Simulation summary

orthorhombic MgGeN2, under uniaxial strain of +2% in the [010] direction / WC / calculated E_g^dir 2.702 eV [measured: MgGeN2 (Pna21): band gap = 4.28 eV (film, optical transmittance)]
Al2Zr4CO in No. 164 / MACE-MPA-0 (machine-learned potential) / compression modulus 127 GPa
TaLaO4 in No. 115 / r²SCAN / average electron effective mass 0.87 m0
beta-Si3N4, at a pressure of 15 GPa / rSCAN / m_h* (harmonic average over directions) 0.988 m0
Hf2TiSiO8 in I-4m2, +2.4% uniaxial strain along [110], other dimensions held / HSE03 / calculated E_g^dir 5.214 eV
La2Co2I in P-6m2 / revPBE / calculated band-gap energy 0.0 eV
ordered Pb3P0.5As1.5 in No. 166, +1% isotropic strain within the (0001) plane / rev-vdW-DF2 / energy difference ΔE with respect to the unstrained lattice 0.743 meV/atom / average in-plane stress (σ_xx + σ_yy)/2 (tensile > 0) 0.340 GPa
SrAuSi3 in I4mm, +0.75% biaxial strain in the (001) plane / GGA-PBEsol / atomic volume 19 A^3/atom
WV8Ta3 in No. 160 / LAK (remark: doubtful: it includes the strain energy of another functional's geometry) / ΔH_f -0.1 eV per atom
ZnSiO3 in No. 155, under uniaxial strain of +1.5% in the [11-20] direction / GGA-PBE / m_h* (harmonic average over directions) 1.258 m0
hexagonal ZnTe in No. 186 / GGA-PBEsol (remark: doubtful) / one-third of the trace of the high-frequency dielectric tensor 8.793 [measured: ZnTe (F-43m): electronic permittivity = 7.28 (300 K)]
orthorhombic PbCl2, +3.6% isotropic strain within the (010) plane / GGA-PBE (remark: doubtful) / m_h* (harmonic average over directions) 4.287 m0